First-principles data

Ag2ZnSn (I-4m2); MACE-MPA-0 (machine-learned potential); min. optical phonon freq. at Γ (imag. as negative): 60.08 cm-1
HfCuGaAl (Pmmm); LDA; electronic density of states near the Fermi level (within about 0.2 eV): 0.327 states/eV per atom; average band velocity magnitude at EF: 6.438 10⁵ m/s
RbK2ReO4 (rubidium potassium rhenium oxide) (I-4), pressurized to 15 GPa; PBEsol (remark: without LO-TO splitting); maximum zone-center phonon frequency (no LO-TO splitting): 912 cm-1
Mo2Si (P4/nmm); r2SCAN; c-axis resistivity scaling figure of merit (ρ0λ): 26.77 10⁻¹⁶ Ω m²
Cs2TeCl4Br2 (I4/mmm); mBEEF; me*: 0.69 m0
intermetallic RhSn2 (I4/mcm); PBEsol; volume per atom: 19 A^3/atom; vs observed: volume = 19.37 Å³/atom (diffraction)
CsCN (Pmmn); optB88-vdW; E_form: -0.4 eV atom⁻¹; vs observed: CsCN (Pm-3m): formation enthalpy = -121 kJ/mol (298.15 K)
calcium peroxide (CaO2) (Immm); HSE06; volume per atom: 13 A^3/atom
MgZn2O3 (magnesium zinc oxide) (P3m1); LDA (remark: doubtful); mh* (harmonic average over directions): 0.647 m0
LaZnSbN (R3m), on the lattice of LaZnAsN; HSEsol+SOC; calculated bandgap: 0.0 eV
ordered HfS0.5Se1.5 (P-1); LDA (remark: doubtful: it includes the strain energy of another functional's geometry); E_form: -1.4 eV atom⁻¹
Ba2OsO6 (barium osmium oxide) (P-3m1); r2SCAN; εs: 22